Computed values

- rutile-type tantalum(IV) oxide, at p = 6 GPa: AM05 density of states within about 0.2 eV of the Fermi level 0.380 states/eV per atom
- MgHgSe$_2$ (magnesium mercury selenide) (P6$_3$mc, no. 186): PBEsol (remark: doubtful: it includes the strain energy of another functional's geometry) formation energy -0.70 eV per atom
- LiTiO$_3$ (lithium titanium oxide) (P4mm, no. 99): MACE-MPA-0 (machine-learned potential) lowest optical phonon at the zone centre (negative if imaginary) 175.3 cm⁻¹
- hcp metallic rhodium (P6$_3$/mmc, no. 194), -0.5% axial strain in the [0001] direction: MEAM (force field) energy relative to the unstrained cell 0.495 meV/atom, uniaxial stress, positive in tension -2.365 GPa
- Cd$_3$SiGe$_2$N$_6$ (C2/m, no. 12): revTPSS mean electron effective mass 0.13 electron masses
- cadmium aluminum oxide (CdAl$_2$O$_4$) (Pnma, no. 62): MACE-MPA-0 (machine-learned potential) volume 10.8 Å³ per atom
- AlScGaInO$_6$ (R3, no. 146), -0.5% axial strain in the [0001] direction: PBEsol (remark: doubtful) hole mass (harmonic mean over directions) 1.981 m_e
- rutile germanium oxide, biaxial ε$_∥$ = +1%, (001) plane: HSE06@PBE calculated smallest direct gap 3.317 eV [experimental value: unstrained GeO2 (rutile, P42/mnm): band gap 4.68 eV]
- LuGaAl$_2$O$_6$ (lutetium gallium aluminum oxide) (R3, no. 146): PBE mean electron effective mass 0.35 electron masses
- Mg$_2$TiSnO$_6$ (magnesium titanium tin oxide) (R3, no. 146), biaxial ε$_∥$ = -2.4%, (10$\bar{1}$0) plane: rigid-ion Morse (force field) volume 10.7 Å³ per atom
- tin(IV) oxide (SnO$_2$) (P6$_2$22, no. 180): PBEsol (remark: doubtful: it includes the strain energy of another functional's geometry) formation energy -1.27 eV per atom [experimental value: SnO2 (rutile, P42/mnm): formation enthalpy -138.8 kcal/mol]
- Ge$_2$Si$_3$ (R3m, no. 160): GFN1-xTB (tight binding) mean electron effective mass 0.32 electron masses
- TiWN$_2$ (titanium tungsten nitride) (P$\bar{6}$m2, no. 187), biaxial ε$_∥$ = +1%, (0001) plane: PBEsol lattice constant a 2.896 Å, lattice constant c 5.388 Å, density 11.02 g/cm³, mean distance to the nearest neighbour 2.137 Å, shortest distance from N to its first shell of neighbours 2.128 Å, longest distance from N to its first shell of neighbours 2.167 Å
- B2 AlPt (Pm$\bar{3}$m, no. 221): PBEsol bulk modulus 203 GPa
- La-Co compound La$_2$Co$_3$ (Cmce, no. 64), biaxial ε$_∥$ = -2%, (001) plane: PBEsol volume 18.0 Å³ per atom [experimental value: unstrained La2Co3 (Cmce): volume 19.59 Å³/atom (diffraction)]
- Nb$_2$TiHfC$_2$N$_2$ (P3m1, no. 156), +1% axial strain in the [11$\bar{2}$0] direction: LDA volume 10.6 Å³ per atom
- fluorite cerium(IV) oxide, +2% axial strain in the [110] direction: PBE+D3(BJ) energy relative to the unstrained cell 2.489 meV/atom, uniaxial stress, positive in tension 2.901 GPa
- Re-Rh compound ReRh (P4/mmm, no. 123): PBE formation energy -0.06 eV per atom
- RbInBr$_4$ (rubidium indium bromide) (P2$_1$/c, no. 14): PBEsol bulk modulus 16 GPa
- Ir$_4$GeSi$_3$ (Pm, no. 6): PET-OMat-S (machine-learned potential) lowest optical phonon at the zone centre (negative if imaginary) 83.62 cm⁻¹
- gamma-CuTi-type AgTi: PBEsol volume 16.6 Å³ per atom [experimental value: AgTi (P4/mmm): volume 17.17 Å³/atom (diffraction)]
- tungsten(IV) selenide (WSe$_2$), two-dimensional structure: LDA work function 5.14 eV
- magnesium aluminium oxide (MgAl$_2$O$_4$) (Imma, no. 74): SevenNet-0 (machine-learned potential) volume 9.6 Å³ per atom [experimental value: MgAl2O4 (Fd-3m): volume 9.87 Å³/atom (diffraction)]
- BiAgOTe (P4/nmm, no. 129): PBEsol lattice constant a 4.059 Å, lattice constant c 9.948 Å, density 9.330 g/cm³, mean distance to the nearest neighbour 2.610 Å
- alpha-beryllium dichloride: PBE+D3 (remark: without LO-TO splitting) highest zone-center phonon frequency 678 cm⁻¹
- FeCuIr4Se8 (F-43m): HSE06 (remark: not the ground state) net magnetic moment 0.36 μB per atom
- Ca2VTeO6 (C2/m): PBE net magnetic moment 0.10 μB per atom
- thortveitite-type indium pyrosilicate, biaxial ε$_∥$ = -1%, (001) plane: CHGNet 0.3.0 (machine-learned potential) energy relative to the unstrained cell 1.158 meV/atom, mean in-plane stress, positive in tension -1.625 GPa
- AgF$_2$H (R$\bar{3}$m, no. 166): SevenNet-l3i5 (machine-learned potential) elastic constant C44 4.31 GPa, Poisson's ratio (Hill average) 0.447, longitudinal speed of sound in a polycrystal 3.437 km/s, transverse speed of sound in a polycrystal 1.066 km/s, elastic Debye temperature 146.9 K
- Re3Ga (Cmcm), at 6 GPa: PET-OMat-S (machine-learned potential) volume 14.8 Å³ per atom
- SnSiO$_4$ (Cmmm, no. 65), -0.5% axial strain in the [100] direction: GW (G0W0 from LDA) calculated smallest direct gap 3.891 eV
- In$_3$BP$_2$As$_2$ (R3m, no. 160): PET-OMAD-S (machine-learned potential) formation energy 0.04 eV per atom